- LiZnBN₂ [I4̄m2]: r2SCAN+rVV10 electron effective mass 0.43 m0
- SiS2 [C2221]: HSE06 electron effective mass 0.84 m0
- KHgTlCl₆ [P312]: HSE12s electron effective mass 0.74 m0
- MgPbMo2O8 [I-4]: revTPSS electron effective mass 1.38 m0
- C₁₁H₁₅CuCl₂N₂O₂ [P1], in the unit cell of C₁₁H₁₅AuCl₂N₂O₂: rVV10 (remark: doubtful: the cell isn't fully relaxed) electron effective mass 5.94 m0
- In3Al4AsP6 [R3m]: PBEsol electron effective mass 0.37 m0
- SnZnSSe [P3m1], +2% biaxial strain in the (0001) plane: rev-vdW-DF2 electron effective mass 0.13 m0
- C₆F₄BrNO [P2₁]: HSE06+D3(BJ) (remark: doubtful) electron effective mass 3.29 m0
- B₆P₅As [Cm], sheared by +2.25% between the [001] and [010] axes: BEEF-vdW electron effective mass 0.32 m0
- ordered SnTe₀.₂₅S₁.₇₅ [P3m1]: r2SCAN+rVV10 electron effective mass 0.43 m0
- NaRhS₂ [R3̄m]: PBEsol electron effective mass 0.35 m0
- C₆H₂F₄O₂ [P2₁/c], +1% (010) biaxial strain: MS1 electron effective mass 0.62 m0
- K₂CdGeSe₄ [I4̄]: r²SCAN electron effective mass 0.31 m0
- β-BeO, +2% (100) biaxial strain: HSE06 electron effective mass 0.56 m0
- Rb₂ZnSnTe₄ [I4̄2m]: AK13 electron effective mass 0.44 m0
- BaMnZnF₆ [P312]: PBEsol electron effective mass 0.53 m0
- Sr₂MgTe₃ [P3̄m1]: PBEsol electron effective mass 0.35 m0
- S [C2/c], at 8 GPa: rev-vdW-DF2 electron effective mass 0.55 m0
- Ba₂BiSbO₆ [R3̄]: HSE06 electron effective mass 0.35 m0
- ordered Cd₀.₂₅Hg₀.₅Zn₀.₂₅S [P1]: optB88-vdW electron effective mass 0.05 m0
- Mg₂GeO₄ [C2/m], in the unit cell of Mg₂SnO₄: mTASK (remark: doubtful: a control may not isolate what it is meant to, or may not be quite as described) electron effective mass 0.41 m0
- C₇BrF₄N [Pna2₁], at 4 GPa: r2SCAN+D3(BJ) electron effective mass 2.76 m0
- C₆H₉N₅Pd [P1̄]: LDA electron effective mass 5.03 m0
- C4O2Se4 [P21/c], -0.75% biaxial strain in the (010) plane: PBEsol+D3(BJ) electron effective mass 3.89 m0
- ZrTeSe₄ [C2/m], -1.5% (100) biaxial strain: v2-sregTM (remark: doubtful) electron effective mass 0.54 m0
- B₆Sb [R3̄m]: PBEsol electron effective mass 0.22 m0
- InGa₂TeSe₂, isolated sheet, ΔL/L0 = +3% along the in-plane direction orthogonal to a shortest lattice vector, other dimensions clamped: LDA electron effective mass 0.15 m0
- cubic In₂Ge₂O₇, -0.75% (111) biaxial strain: r²SCAN electron effective mass 0.22 m0
- C4H5N3S [P-1]: rVV10 electron effective mass 1.92 m0
- Be₂CuGaTe₄ [I4̄2m]: LDA electron effective mass 0.32 m0
- PbH₃Br [Cmc2₁], at 2.5 GPa: rev-vdW-DF2 electron effective mass 0.29 m0
- cubic ZnTe, sheared by +3.6% between the [110] and [001] axes: HSE06 electron effective mass 0.11 m0; vs experimental value: unstrained ZnTe (F-43m): electron mass 0.13 m_e